Simulation summary

formula; observed; method; volume [Å³/atom]
Ta4AlC3 MAX phase; volume = 12.64 Å³/atom (293 K, diffraction); vdW-DF3-opt2; 12.8